Calculated properties

La2GaCu3O6 (space group C2/m) by MACE-MPA-0+D3(BJ) (machine-learned potential) -> average volume per atom 15.4 A^3/atom
HfTiNi2Si8 (space group P2/m, No. 10) by LDA -> average volume per atom 14.6 A^3/atom
Na2GeMoN4 (space group I-4, No. 82), +0.8% [001] uniaxial strain by r²SCAN -> ΔE vs. the undeformed cell 0.158 meV/atom, uniaxial stress (tension positive) 0.450 GPa
NaAgCaPbCl6 (space group R3, No. 146) by r2SCAN+rVV10 -> average volume per atom 26.6 A^3/atom
ordered W0.75Mo0.25Se2 (space group P-6m2, No. 187), biaxially strained by +1.2% in the (0001) plane by PBE0 -> calculated minimum direct band gap 2.311 eV
Tl2Au2Se3S (space group Amm2) by AM05 -> density of states within about 0.2 eV of the Fermi energy 0.082 states/eV per atom
Ga2AlP2As (space group Cm, No. 8) by GGA-PBEsol -> polycrystalline longitudinal sound velocity 5.993 km/s, transverse wave speed c_T in a polycrystalline solid 3.443 km/s, elastic Debye temperature θ_D 412.5 K
Ti4CdAg (space group P4/mmm, No. 123) by MACE-MPA-0 (machine-learned potential) -> elastic constant C44 62.69 GPa, ν (Hill average) 0.339, polycrystalline longitudinal sound velocity 4.979 km/s, transverse wave speed c_T in a polycrystalline solid 2.459 km/s, elastic Debye temperature θ_D 314.9 K
osmium tetraphosphide (space group C2221, No. 20) by HISS+SOC -> calculated band gap 1.74 eV [experimental value: OsP4 (r, CdP4 type, P21/c): band gap = 0.4 eV (powder, 300 to 500 K, thermal gap, twice the resistivity activation energy, resistivity vs temperature)]
WMoPt2Al4 (space group Pmmm, No. 47) by BEEF-vdW -> average volume per atom 15.3 A^3/atom
K2HfCl2I4 (space group C2/m, No. 12), -2.4% [001] uniaxial strain by evGW@r2SCAN -> calculated minimum direct band gap 4.951 eV
RbIrS2 (space group R-3m, No. 166) by r²SCAN (remark: without LO-TO splitting) -> highest optical phonon frequency at Γ 346 cm^-1
SrZn2 (space group I41/amd, No. 141) by GGA-PBEsol -> (ρλ)_c 14.69 10⁻¹⁶ Ω m²
Pd4Au (space group Immm, No. 71), biaxially strained by +0.5% in the (010) plane by HSEsol -> density of states within about 0.2 eV of the Fermi energy 0.915 states/eV per atom, ΔE vs. the undeformed cell 0.136 meV/atom, mean in-plane stress σ_∥ (positive = tensile) 0.445 GPa
YK2BiSeS3 (space group Pm), on the lattice of YTl2BiSeS3 by GGA-PBEsol -> lowest optical-branch frequency at the BZ center (negative for an imaginary mode) 54.63 cm^-1, average high-frequency dielectric constant 6.313, isotropically averaged refractive index n(λ → ∞) 2.513
TaZrMn4 (space group F-43m, No. 216) by AM05 -> formation energy from the elements -0.22 eV per atom
HfZr2Cu (space group P4/mmm) by LDA -> lowest optical-branch frequency at the BZ center (negative for an imaginary mode) 92.88 cm^-1
MnCo2Ga3 (space group P4/mmm, No. 123), (110) plane strained biaxially by -3.6%, remaining dimensions unchanged by PET-OMat-S (machine-learned potential) -> lowest optical-branch frequency at the BZ center (negative for an imaginary mode) 112.4 cm^-1
AgZnCl3 (space group Cmc21, No. 36) by r2SCAN+D3(BJ) -> lowest optical-branch frequency at the BZ center (negative for an imaginary mode) 17.24 cm^-1, average high-frequency dielectric constant 3.297, isotropically averaged refractive index n(λ → ∞) 1.816
ordered Mg0.25Cd0.25Zn0.5 (space group I4/mmm, No. 139), keeping the MgAuZn2 lattice by r²SCAN (remark: without LO-TO splitting) -> highest optical phonon frequency at Γ 278 cm^-1
CN (space group Pnnm, No. 58), -1% [010] uniaxial strain by GGA-PBEsol (remark: without LO-TO splitting) -> highest optical phonon frequency at Γ 1333 cm^-1 [experimental value: unstrained CN (Pbca): highest zone-centre phonon = 2340 cm⁻¹ (20 K, Raman spectroscopy)]
Cs3RbTe2 (space group P-4m2) by GGA-PBEsol -> hole conductivity effective mass (directional harmonic mean) 1.769 m_e, arithmetic mean of the Voigt and Reuss shear moduli 4.48 GPa, Young's modulus E in the Hill approximation 11.91 GPa, elastic constant C11 17.44 GPa, elastic constant C12 9.33 GPa
Co6ZnGaGe4 (space group P6/mmm, No. 191) by r²SCAN (remark: doubtful) -> formation energy from the elements -0.08 eV per atom
ordered CuIn0.5Ga0.5 (space group P4/mmm, No. 123), keeping the Ir2InGa lattice by GGA-PBEsol -> lowest optical-branch frequency at the BZ center (negative for an imaginary mode) 73.64 cm^-1